With r²SCAN, we obtain for Cd5(BO3)3F (space group Cm) a computed minimum direct band gap of 2.33 eV.

Calculations on CdThSe3 (space group Cmcm) with HSE06 yield a computed minimum direct band gap of 1.71 eV.

With HSE06, we obtain for Cs2TlScI6 (space group Fm-3m) a computed minimum direct band gap of 3.44 eV.

With HSE06, we obtain for Li2(BH4)Cl (space group I41/a) a computed minimum direct band gap of 7.83 eV.

With HSE06, we obtain for GaOF (space group Pna21) a computed minimum direct band gap of 4.74 eV.

With HSE06, we obtain for ZnC2H6 (space group Pnnm) a computed minimum direct band gap of 5.79 eV.

Calculations on Li3LuAs2 (space group P-3m1) with HSE06 yield a computed minimum direct band gap of 1.96 eV.

With HSE06, we obtain for Li2TiWO6 (space group Pc) a computed minimum direct band gap of 4.23 eV and a computed Eg^SOC of 4.19 eV.

Calculations on BaMg2BiSb (space group Cmcm) with HSE06 yield a computed minimum direct band gap of 0.98 eV.

Calculations on LiGaF3 (space group P-31m) with r²SCAN yield a computed minimum direct band gap of 5.63 eV.

Calculations on LiMnP (space group P4/nmm) with HSE06 yield a computed minimum direct band gap of 2.01 eV.

Calculations on Cs2InF5 (space group Cmmm) with HSE06 yield a computed minimum direct band gap of 7.28 eV.

Calculations on NaDyTi2O6 (space group Pmc21) with HSE06 (remark: 4f levels left out) yield a computed minimum direct band gap of 4.58 eV.

With r²SCAN, we obtain for Cs8Ta7SbF48 (space group R3) a computed minimum direct band gap of 6.79 eV.

With HSE06, we obtain for RbH2PO4 (space group P1) a computed minimum direct band gap of 6.83 eV, a crystal density of 2.57 g/cm^3 and an E_compound − E_competing phases of 24 meV/atom. As measured, RbH2PO4 (I-42d) has a density of 2.858 g/cm³ (298 K).

Calculations on Ga12P10Se2S (space group P21) with HSE06 yield a computed minimum direct band gap of 2.46 eV and a crystal density of 4.19 g/cm^3.

Calculations on Hg2Zn2(SO4)3 (space group R-3c) with HSE06 yield a computed minimum direct band gap of 5.19 eV.

With HSE06, we obtain for Bi2Po2S (space group R-3m) a computed minimum direct band gap of 0.32 eV.

Calculations on La2W3O12 (space group Pbcn) with HSE06 yield a computed minimum direct band gap of 6.25 eV.

With HSE06, we obtain for β-K2CO3 a computed minimum direct band gap of 5.79 eV.

Calculations on Sr3CuZnN3 (space group I4mm) with r²SCAN yield a computed minimum direct band gap of 0.39 eV.

Calculations on double perovskite Ba2ScTaO6 (space group Fm-3m) with HSE06 yield a computed minimum direct band gap of 4.68 eV and a computed Eg^SOC of 4.61 eV. When it is measured, the band gap is 4.66 eV (powder, diffuse reflectance).

Calculations on Cd2GeSe4 (space group I-42m) with HSE06 yield a computed minimum direct band gap of 2.36 eV.

With HSE06, we obtain for Cs2CuScBr6 (space group Fm-3m) a computed minimum direct band gap of 3.65 eV.